Relaxed structures from a DFT study of P on O's site in HfO2 (P21/c)

They can include metastable forms and reference structures, such as a clean host or a free molecule. Learned potentials proposed many of the starting structures, and made any amorphous part.

A periodic cell (Hf24O47P, charge +6, net moment 1 μB), relaxed in HSE06 with forces of up to 0.21 eV/Å left:
72
Lattice="5.9776 -5.1817 -5.2301 5.9776 5.1817 -5.2301 3.3847 0 10.4407" pbc="T T T"
O 8.432 0.842 -7.051
Hf 10.089 -0.291 -6.775
O 8.975 -1.812 -5.928
O 11.39 -1.255 -5.2
O 6.222 -1.212 -5.19
O 10.623 1.178 -5.221
O 6.148 3.909 -5.182
O 7.954 1.793 -4.416
Hf 10.019 -2.418 -4.241
Hf 9.616 2.858 -4.085
O 7.925 -3.262 -3.791
Hf 6.739 0.362 -3.836
Hf 11.992 0.169 -3.694
O 8.444 -1.025 -3.407
O 5.26 1.279 -2.754
P 7.622 -2.174 -2.683
O 6.136 -1.506 -2.664
O 10.391 1.34 -2.72
O 5.344 -3.958 -2.598
O 10.853 -1.303 -2.589
O 5.763 3.809 -2.568
O 7.63 0.847 -1.895
O 12.788 0.949 -1.938
O 2.415 0.872 -1.693
Hf 14.432 -0.228 -1.589
Hf 4.072 -0.123 -1.502
Hf 9.413 -0.049 -1.532
O 8.181 -1.88 -1.21
Hf 6.518 2.371 -1.154
Hf 6.025 -2.879 -0.858
O 3.017 -1.716 -0.768
O 8.166 3.561 -0.847
O 4.895 1.27 -0.136
O 10.019 1.295 -0.132
O 10.332 -1.262 0.036
O 5.286 -1.252 0.066
O 7.22 -3.64 0.514
O 12.354 1.639 0.728
O 7.209 1.709 0.717
Hf 8.919 -2.471 1.037
Hf 8.9 2.815 1.056
Hf 0.711 0.034 1.464
Hf 6.068 0.214 1.484
Hf 11.092 0.198 1.482
O 7.691 -0.974 1.673
O 12.757 -0.95 1.839
O 7.697 4.259 1.82
O 2.525 -0.701 1.889
O 9.557 -3.854 2.432
O 9.536 1.322 2.436
O 4.45 1.332 2.472
O 9.994 -1.352 2.633
O 4.918 -1.349 2.682
O 10.041 3.85 2.674
O 6.745 0.871 3.342
Hf 8.45 -0.187 3.613
Hf 3.544 -0.275 3.714
Hf 10.594 -2.695 4.025
Hf 5.617 -2.811 4.102
Hf 5.564 2.382 4.095
Hf 10.667 2.38 4.052
O 7.306 -1.71 4.402
O 7.203 3.526 4.42
O 9.061 1.292 5.03
O 9.229 -3.902 5.116
O 3.979 1.235 5.058
O 4.558 -1.263 5.312
O 6.266 1.681 5.983
Hf 7.996 -2.417 6.195
Hf 7.933 2.778 6.246
Hf 5.156 0.171 6.737
O 6.971 -0.889 7.092

A periodic cell (Hf24O47P, charge -2, net moment 1 μB), relaxed in HSE06 with forces of up to 0.14 eV/Å left:
72
Lattice="5.9776 -5.1817 -5.2301 5.9776 5.1817 -5.2301 3.3847 0 10.4407" pbc="T T T"
O 8.474 0.874 -7.06
Hf 10.2 -0.23 -6.734
Hf 7.302 -2.821 -6.371
Hf 7.301 2.378 -6.34
O 9.001 -1.713 -6.025
O 10.699 1.243 -5.288
O 6.241 -1.287 -5.095
O 11.325 -1.288 -5.114
O 6.218 3.953 -5.125
O 8.176 -3.7 -4.723
O 8.004 1.75 -4.471
Hf 9.709 -2.468 -4.107
Hf 9.711 2.783 -4.102
Hf 6.861 0.244 -3.719
Hf 11.935 0.168 -3.717
Hf 6.901 -4.885 -3.631
O 8.597 -0.795 -3.501
O 5.292 1.362 -2.763
O 5.237 -3.827 -2.708
O 10.401 1.309 -2.715
O 5.721 -1.261 -2.484
O 10.927 -1.335 -2.515
O 5.78 3.86 -2.511
P 8.305 -3.326 -2.021
O 2.527 0.941 -1.952
O 7.667 1.012 -1.937
O 12.742 0.85 -1.831
Hf 9.245 -0.294 -1.552
Hf 4.173 -0.169 -1.528
Hf 14.462 -0.207 -1.544
Hf 11.563 2.305 -1.092
Hf 6.441 2.397 -1.12
Hf 6.239 -2.725 -1.017
O 3 -1.683 -0.803
O 8.142 3.533 -0.76
O 7.77 -1.153 -0.446
O 4.933 1.264 -0.194
O 9.993 1.19 -0.138
O 10.413 -1.34 0.053
O 5.2 -1.236 0.162
O 7.261 1.676 0.731
O 7.083 -3.452 0.815
O 12.305 1.669 0.791
Hf 8.815 -2.409 0.953
Hf 8.914 2.808 1.078
Hf 6.176 0.14 1.439
Hf 11.1 0.171 1.502
O 12.822 -0.899 1.795
O 7.72 4.292 1.804
O 2.545 -0.936 1.915
O 7.731 -1.052 1.997
O 4.733 1.244 2.371
O 9.524 -3.846 2.452
O 9.561 1.324 2.468
O 4.975 -1.399 2.723
O 10.083 -1.324 2.696
O 10.035 3.858 2.705
O 6.879 0.87 3.383
Hf 3.47 -0.32 3.684
Hf 8.504 -0.269 3.729
Hf 5.609 2.328 4.067
O 7.296 3.471 4.388
O 7.276 -1.725 4.478
O 9.114 -3.897 5.109
O 4.152 1.138 5.121
O 9.136 1.251 5.089
O 4.529 -1.349 5.349
O 6.384 1.696 5.96
Hf 8.024 -2.378 6.318
Hf 8.048 2.829 6.276
Hf 5.162 0.214 6.705
O 6.831 -0.901 7.028

A periodic cell (Hf24O47P, charge -3), relaxed in HSE06 with forces of up to 0.26 eV/Å left:
72
Lattice="5.9776 -5.1817 -5.2301 5.9776 5.1817 -5.2301 3.3847 0 10.4407" pbc="T T T"
O 8.481 0.878 -7.053
Hf 10.256 -0.216 -6.733
Hf 7.316 -2.821 -6.368
Hf 7.3 2.379 -6.334
O 9.021 -1.714 -6.04
O 10.647 1.241 -5.252
O 6.245 -1.281 -5.108
O 11.333 -1.319 -5.113
O 6.208 3.96 -5.128
O 8.162 -3.665 -4.698
O 7.982 1.772 -4.453
Hf 9.718 -2.454 -4.115
Hf 9.712 2.786 -4.093
Hf 6.857 0.24 -3.723
Hf 11.945 0.173 -3.748
Hf 6.906 -4.861 -3.543
O 8.606 -0.777 -3.525
O 5.284 1.343 -2.77
O 5.175 -3.806 -2.73
O 10.397 1.313 -2.706
O 5.726 -1.274 -2.489
O 10.96 -1.314 -2.53
O 5.771 3.814 -2.534
P 8.365 -3.275 -2.004
O 2.529 0.926 -1.939
O 7.656 0.987 -1.937
O 12.742 0.855 -1.836
Hf 9.251 -0.317 -1.568
Hf 4.182 -0.191 -1.533
Hf 14.466 -0.198 -1.541
Hf 11.55 2.305 -1.096
Hf 6.436 2.377 -1.122
Hf 6.244 -2.784 -1.016
O 2.994 -1.681 -0.798
O 8.155 3.463 -0.762
O 7.772 -1.152 -0.446
O 4.93 1.241 -0.195
O 9.994 1.178 -0.132
O 10.435 -1.334 0.051
O 5.2 -1.252 0.159
O 7.254 1.664 0.742
O 12.298 1.678 0.783
O 7.068 -3.408 0.853
Hf 8.816 -2.405 0.93
Hf 8.911 2.796 1.079
Hf 6.166 0.127 1.442
Hf 11.114 0.174 1.512
O 12.832 -0.891 1.784
O 7.738 4.309 1.782
O 2.538 -0.925 1.921
O 7.741 -1.038 1.99
O 4.744 1.259 2.367
O 9.532 -3.846 2.451
O 9.562 1.322 2.474
O 4.959 -1.386 2.728
O 10.087 -1.327 2.692
O 10.036 3.856 2.709
O 6.874 0.868 3.39
Hf 3.417 -0.309 3.693
Hf 8.503 -0.27 3.723
Hf 5.6 2.337 4.062
O 7.295 3.471 4.374
O 7.266 -1.717 4.467
O 9.108 -3.884 5.1
O 4.15 1.14 5.126
O 9.132 1.248 5.087
O 4.519 -1.347 5.353
O 6.38 1.696 5.96
Hf 8.032 -2.375 6.302
Hf 8.05 2.83 6.269
Hf 5.162 0.214 6.708
O 6.827 -0.907 7.027

A periodic cell (Hf24O47P, charge +7), relaxed in DD-RSH-CAM with forces of up to 0.17 eV/Å left:
72
Lattice="5.9776 -5.1817 -5.2301 5.9776 5.1817 -5.2301 3.3847 0 10.4407" pbc="T T T"
O 8.456 0.863 -7.055
Hf 10.1 -0.29 -6.763
O 8.987 -1.827 -5.904
O 11.4 -1.254 -5.2
O 6.225 -1.188 -5.2
O 10.633 1.203 -5.184
O 6.115 3.909 -5.192
O 7.925 1.833 -4.395
Hf 10.063 -2.434 -4.25
Hf 9.605 2.865 -4.077
Hf 6.703 0.407 -3.864
O 7.9 -3.248 -3.72
Hf 11.996 0.167 -3.674
O 8.469 -0.928 -3.486
P 7.647 -2.038 -2.86
O 5.254 1.274 -2.752
O 6.177 -1.59 -2.725
O 10.385 1.34 -2.688
O 10.825 -1.296 -2.591
O 5.75 3.785 -2.58
O 5.493 -3.996 -2.493
O 7.593 0.767 -1.867
O 12.79 0.961 -1.941
O 2.409 0.883 -1.698
Hf 14.419 -0.228 -1.581
Hf 4.051 -0.102 -1.488
Hf 9.418 -0.019 -1.527
O 8.085 -2.2 -1.422
Hf 6.534 2.369 -1.155
O 8.188 3.536 -0.856
Hf 6.024 -2.861 -0.815
O 3.001 -1.692 -0.74
O 4.917 1.273 -0.135
O 10.039 1.29 -0.127
O 10.237 -1.278 0.01
O 5.274 -1.25 0.057
O 7.208 -3.608 0.555
O 12.37 1.631 0.72
O 7.212 1.714 0.714
Hf 8.927 -2.501 1.09
Hf 8.897 2.813 1.06
Hf 0.715 -0.003 1.466
Hf 6.082 0.211 1.487
Hf 11.097 0.199 1.487
O 7.698 -0.977 1.67
O 7.693 4.255 1.834
O 12.753 -0.944 1.866
O 2.53 -0.682 1.907
O 9.557 1.32 2.434
O 9.57 -3.862 2.46
O 4.473 1.324 2.469
O 9.997 -1.351 2.631
O 4.914 -1.351 2.679
O 10.03 3.854 2.675
O 6.753 0.882 3.333
Hf 8.453 -0.166 3.601
Hf 3.557 -0.272 3.722
Hf 10.6 -2.687 4.022
Hf 10.672 2.4 4.046
Hf 5.617 -2.804 4.104
Hf 5.548 2.378 4.097
O 7.305 -1.694 4.402
O 7.158 3.552 4.445
O 9.057 1.315 5.018
O 9.248 -3.887 5.144
O 3.979 1.224 5.079
O 4.559 -1.272 5.313
O 6.25 1.681 5.98
Hf 7.984 -2.402 6.153
Hf 7.908 2.785 6.246
Hf 5.158 0.157 6.738
O 6.989 -0.891 7.114

A periodic cell (Hf24O47P, charge +6, net moment 1 μB), relaxed in DD-RSH-CAM with forces of up to 0.12 eV/Å left:
72
Lattice="5.9776 -5.1817 -5.2301 5.9776 5.1817 -5.2301 3.3847 0 10.4407" pbc="T T T"
O 8.441 0.857 -7.068
Hf 10.087 -0.289 -6.776
O 8.967 -1.805 -5.913
O 11.377 -1.259 -5.197
O 6.212 -1.212 -5.191
O 10.635 1.181 -5.22
O 6.133 3.912 -5.174
O 7.963 1.783 -4.434
Hf 10.01 -2.419 -4.231
Hf 9.618 2.852 -4.091
Hf 6.747 0.361 -3.837
O 7.926 -3.256 -3.749
Hf 11.996 0.167 -3.695
O 8.441 -1.023 -3.401
O 5.272 1.273 -2.751
P 7.62 -2.161 -2.683
O 6.155 -1.523 -2.672
O 10.405 1.336 -2.717
O 5.34 -3.966 -2.599
O 10.844 -1.298 -2.59
O 5.75 3.81 -2.567
O 12.799 0.961 -1.954
O 7.638 0.862 -1.912
O 2.422 0.889 -1.715
Hf 14.427 -0.228 -1.587
Hf 4.067 -0.114 -1.493
Hf 9.412 -0.042 -1.534
O 8.165 -1.878 -1.23
Hf 6.518 2.377 -1.151
Hf 6.035 -2.885 -0.867
O 2.999 -1.693 -0.751
O 8.165 3.561 -0.836
O 4.895 1.279 -0.132
O 10.032 1.294 -0.136
O 10.314 -1.267 0.033
O 5.28 -1.258 0.055
O 7.221 -3.637 0.515
O 12.365 1.628 0.71
O 7.215 1.695 0.7
Hf 8.918 -2.478 1.043
Hf 8.896 2.808 1.056
Hf 0.712 0.031 1.476
Hf 6.068 0.209 1.477
Hf 11.096 0.197 1.479
O 7.686 -0.984 1.683
O 7.689 4.243 1.836
O 12.741 -0.97 1.856
O 2.52 -0.713 1.905
O 9.568 -3.854 2.43
O 9.547 1.32 2.433
O 4.463 1.328 2.469
O 9.984 -1.348 2.634
O 4.906 -1.349 2.682
O 10.031 3.854 2.676
O 6.753 0.882 3.322
Hf 8.447 -0.181 3.612
Hf 3.539 -0.273 3.717
Hf 10.597 -2.688 4.018
Hf 5.623 -2.81 4.1
Hf 5.564 2.38 4.091
Hf 10.669 2.385 4.051
O 7.298 -1.696 4.413
O 7.192 3.535 4.438
O 9.074 1.293 5.031
O 9.248 -3.897 5.121
O 3.989 1.236 5.056
O 4.546 -1.267 5.311
O 6.274 1.664 5.965
Hf 7.997 -2.417 6.189
Hf 7.931 2.773 6.25
Hf 5.158 0.165 6.734
O 6.975 -0.898 7.109

A periodic cell (Hf24O47P, charge -2, net moment 1 μB), relaxed in DD-RSH-CAM with forces of up to 0.17 eV/Å left:
72
Lattice="5.9776 -5.1817 -5.2301 5.9776 5.1817 -5.2301 3.3847 0 10.4407" pbc="T T T"
O 8.482 0.884 -7.072
Hf 10.199 -0.226 -6.736
Hf 7.308 -2.817 -6.369
Hf 7.305 2.38 -6.34
O 8.996 -1.702 -6.014
O 10.707 1.249 -5.292
O 6.228 -1.285 -5.093
O 11.319 -1.286 -5.114
O 6.205 3.949 -5.125
O 8.178 -3.701 -4.73
O 8.01 1.742 -4.481
Hf 9.709 -2.466 -4.11
Hf 9.708 2.78 -4.103
Hf 6.864 0.243 -3.72
Hf 11.939 0.168 -3.717
Hf 6.904 -4.892 -3.64
O 8.594 -0.795 -3.49
O 5.301 1.36 -2.768
O 5.246 -3.827 -2.715
O 10.411 1.309 -2.718
O 5.708 -1.259 -2.48
O 10.922 -1.329 -2.513
O 5.769 3.857 -2.511
P 8.31 -3.328 -2.02
O 2.532 0.951 -1.963
O 7.668 1.012 -1.943
O 12.748 0.859 -1.844
Hf 9.243 -0.29 -1.549
Hf 4.167 -0.165 -1.528
Hf 14.456 -0.206 -1.546
Hf 11.567 2.306 -1.092
Hf 6.445 2.398 -1.121
Hf 6.239 -2.718 -1.016
O 2.994 -1.673 -0.791
O 8.143 3.527 -0.75
O 7.774 -1.157 -0.439
O 4.941 1.266 -0.202
O 10.005 1.189 -0.139
O 10.402 -1.344 0.058
O 5.195 -1.236 0.165
O 7.265 1.669 0.721
O 7.086 -3.453 0.808
O 12.313 1.658 0.777
Hf 8.811 -2.407 0.962
Hf 8.909 2.803 1.08
Hf 6.176 0.141 1.438
Hf 11.105 0.169 1.504
O 12.816 -0.909 1.807
O 7.714 4.283 1.814
O 2.543 -0.944 1.925
O 7.724 -1.054 2.005
O 4.741 1.247 2.367
O 9.534 -3.847 2.451
O 9.572 1.323 2.465
O 4.964 -1.4 2.728
O 10.075 -1.318 2.704
O 10.025 3.859 2.709
O 6.886 0.881 3.37
Hf 3.467 -0.325 3.689
Hf 8.498 -0.265 3.729
Hf 5.609 2.329 4.066
O 7.286 3.481 4.4
O 7.269 -1.715 4.489
O 9.122 -3.894 5.102
O 4.163 1.133 5.12
O 9.146 1.253 5.084
O 4.52 -1.355 5.353
O 6.39 1.685 5.947
Hf 8.02 -2.379 6.316
Hf 8.042 2.825 6.275
Hf 5.165 0.212 6.705
O 6.822 -0.911 7.042

A periodic cell (Hf24O47P, charge -3), relaxed in DD-RSH-CAM with forces of up to 0.18 eV/Å left:
72
Lattice="5.9776 -5.1817 -5.2301 5.9776 5.1817 -5.2301 3.3847 0 10.4407" pbc="T T T"
O 8.489 0.889 -7.066
Hf 10.258 -0.21 -6.737
Hf 7.322 -2.818 -6.366
Hf 7.306 2.382 -6.334
O 9.016 -1.704 -6.029
O 10.658 1.248 -5.257
O 6.231 -1.279 -5.105
O 11.325 -1.32 -5.113
O 6.194 3.954 -5.13
O 8.165 -3.668 -4.706
O 7.989 1.766 -4.463
Hf 9.717 -2.455 -4.119
Hf 9.711 2.784 -4.094
Hf 6.861 0.24 -3.724
Hf 11.949 0.172 -3.747
Hf 6.909 -4.873 -3.555
O 8.605 -0.775 -3.517
O 5.293 1.339 -2.775
O 5.19 -3.806 -2.737
O 10.408 1.314 -2.709
O 5.716 -1.271 -2.488
O 10.951 -1.31 -2.529
O 5.757 3.807 -2.537
P 8.361 -3.271 -1.999
O 2.537 0.937 -1.952
O 7.66 0.989 -1.944
O 12.748 0.864 -1.847
Hf 9.249 -0.312 -1.565
Hf 4.18 -0.189 -1.532
Hf 14.46 -0.197 -1.541
Hf 11.553 2.305 -1.097
Hf 6.441 2.377 -1.123
Hf 6.249 -2.776 -1.017
O 2.988 -1.671 -0.785
O 8.158 3.455 -0.752
O 7.777 -1.145 -0.431
O 4.939 1.244 -0.204
O 10.006 1.178 -0.133
O 10.423 -1.34 0.055
O 5.195 -1.253 0.163
O 7.256 1.656 0.733
O 7.071 -3.411 0.843
O 12.305 1.667 0.769
Hf 8.811 -2.401 0.938
Hf 8.908 2.789 1.081
Hf 6.164 0.128 1.442
Hf 11.12 0.17 1.513
O 12.826 -0.901 1.795
O 7.732 4.299 1.791
O 2.534 -0.932 1.936
O 7.731 -1.044 2.001
O 4.752 1.264 2.36
O 9.542 -3.848 2.45
O 9.573 1.32 2.472
O 4.944 -1.386 2.735
O 10.079 -1.319 2.7
O 10.026 3.857 2.713
O 6.883 0.878 3.376
Hf 3.414 -0.309 3.702
Hf 8.498 -0.266 3.723
Hf 5.598 2.334 4.059
O 7.284 3.478 4.385
O 7.258 -1.707 4.479
O 9.114 -3.878 5.092
O 4.16 1.135 5.131
O 9.143 1.25 5.082
O 4.509 -1.353 5.359
O 6.387 1.685 5.946
Hf 8.026 -2.378 6.302
Hf 8.047 2.827 6.267
Hf 5.163 0.21 6.708
O 6.819 -0.917 7.041
